Computed values

Al2O3 (space group Pbcn) | rigid-ion Morse (force field) | volume: 8 Å³ per atom [experimental value: Al2O3 (R-3c): volume = 8.53 Å³/atom (diffraction)]
Pb$_2$ScNbO$_6$ (space group P4/mmm, #123) | PBEsol | volume: 13 Å³ per atom
Sr2CdI6 (space group P-31m) | HSE06+D3 | volume: 44 Å³ per atom
PbGeTe$_3$ (space group P-31m, #162) | rVV10 | volume: 34 Å³ per atom
Hf$_2$Nb$_2$CN$_3$ (space group Cmmm, #65) | PBEsol | volume: 11 Å³ per atom
CGe$_2$Si$_5$ (space group I-42m, #121) | vdW-DF-C09 | volume: 18 Å³ per atom
Sc$_5$Al$_3$N$_8$ (space group Pmmm, #47) | HSE06 | volume: 10 Å³ per atom
Pb3SnS2Se2 (space group Cmmm), at 2 GPa | r²SCAN | volume: 27 Å³ per atom
TaRuNiZn (space group F-43m) | SevenNet-l3i5 (machine-learned potential) | volume: 14 Å³ per atom
1T-HfTe$_2$ | vdW-DF-cx | volume: 29 Å³ per atom
Ta$_2$Ni$_3$Ir (space group R-3m, #166) | SevenNet-l3i5 (machine-learned potential) | volume: 14 Å³ per atom
MgZrPdAg (space group F-43m, #216) | TM | volume: 18 Å³ per atom